Computed values

According to GGA-PBE, a Zr2Ag(001) slab (I4/mmm, no. 139) (11.9 Å thin film) has a work function of 3.78 eV.
According to r²SCAN, a WGe(001) slab (P2_13, no. 198) (7.5 Å thin film) has a work function of 4.31 eV.
According to DFT-LDA, a sheet of NiTe (R-3m) (2 layers) has a work function of 4.72 eV.
At the DFT-LDA level, a TiAl(100) slab (P4/nmm, no. 129) (5.6 Å thin film) shows a work function of 3.82 eV.
At the GGA-PBE level, the (110) surface of IrPtCoAl3 (P4mm) (4.1 Å film) shows a work function of 4.91 eV.
At the DFT-LDA level, Ga on the Ge site in a sheet of GeSc2Te4 (1 in every 4 substituted) shows a work function of 5.77 eV.
According to GGA-PBEsol, the (001) surface of PdSeS (P21/c) (11.6 Å film) has a work function of 4.76 eV.
According to GGA-PBEsol, a hexagonal close-packed Tc(10-10) slab (11.8 Å thin film) has a work function of 4.60 eV. In the lab, Tc (P63/mmc) shows a work function of 4.58 eV (polycrystal).
According to GGA-PBEsol, a PtSTe(11-20) slab (P3m1, no. 156) (7.7 Å thin film) has a work function of 5.12 eV.
According to r²SCAN, the (001) surface of Ni3Cd2Sn2 (C2/m) (14.7 Å film) has a work function of 4.24 eV.
According to HSE, P on the O site in a sheet of WO2 (dopant: P, 4.17%) (remark: doubtful) has a work function of 7.32 eV.
At the DFT-LDA level, a ZrTiSi2(010) slab (Pmc2_1, no. 26) (15.3 Å thin film) shows a work function of 3.98 eV.
According to r²SCAN, an anti-Ruddlesden–Popper Ca4Bi2O(100) slab (7.0 Å thin film) has a work function of 3.58 eV.
At the AM05 level, a film with its surfaces parallel to the (10-10) planes of PtCrSb2 (approximately 7 Å thick, with Bi on the outermost Sb sites) shows a work function of 4.24 eV.
According to revPBE+D3(BJ), a SrBi3(111) slab (Pm-3m, no. 221) (11.5 Å thin film) has a work function of 3.53 eV.
According to GGA-PBEsol, a film with its surfaces parallel to the (110) planes of W (approximately 9 Å thick, with In on the outermost W sites) has a work function of 4.00 eV.
At the GGA-PBEsol level, a CdSnSbBi(11-20) slab (R3m, no. 160) (9.4 Å thin film) (remark: doubtful) shows a work function of 4.38 eV.
According to GGA-PBE, the (010) surface of Pt2GeSi (Pmc21) (6.1 Å film) has a work function of 4.75 eV.
According to GGA-PBE, a TaNb3O8(010) slab (Cmmm, no. 65) (3.5 Å thin film) has a work function of 5.48 eV.
According to RPBE, a NiAs-type CrTe(11-20) slab (8.2 Å thin film) has a work function of 4.20 eV.
According to DFT-LDA, a TiNbSi4(110) slab (F222, no. 22) (8.4 Å thin film) has a work function of 4.44 eV.
At the DFT-LDA level, substitutional Te in a sheet of As (+2% in-plane biaxial strain, 1 in 32 substituted) (remark: doubtful) shows a work function of 4.18 eV.
At the GGA-PBE level, a BiAs(100) slab (C2/m, no. 12) (14.4 Å thin film) shows a work function of 4.24 eV.
At the DFT-LDA level, a PdPTe(010) slab (Cm, no. 8) (9.1 Å thin film) shows a work function of 5.11 eV.
At the PBE+D3(BJ) level, an isolated sheet of LaTe3 (Cmcm, no. 63) (1 monolayer) shows a work function of 4.97 eV. Experiment gives LaTe3 (Cmcm) a work function of 4.7 eV (film, 20 nm, (010) face, Kelvin probe force microscopy immediately after exfoliation).
According to GGA-PBEsol, a CSi3(11-20) slab (P3m1, no. 156) (10.1 Å thin film) has a work function of 4.64 eV.
According to GGA-PBEsol, a vacancy-ordered double perovskite Rb2WCl6(111) slab (Fm-3m, no. 225) (11.4 Å thin film) has a work function of 3.98 eV.
According to DFT-LDA, a rock-salt ZrN(110) slab (11.2 Å thin film) has a work function of 3.19 eV. As measured, ZrN (Fm-3m) has a work function of 3.9 eV.
At the rev-vdW-DF2 level, the (100) surface of TiGaSb (Fdd2) (3.9 Å film) shows a work function of 4.61 eV.
According to rSCAN, a NbC(110) slab (F-43m, no. 216) (8.6 Å thin film) has a work function of 4.08 eV. In the lab, NbC (Fm-3m) shows a work function of 4.02 eV (298 K).
According to GGA-PBE, an Au3CuSn4(100) slab (C2/m, no. 12) (11.0 Å thin film) has a work function of 4.50 eV.
According to GGA-PBE, the (110) surface of AgPdAl2 (Fm-3m) (11.1 Å film) has a work function of 4.55 eV.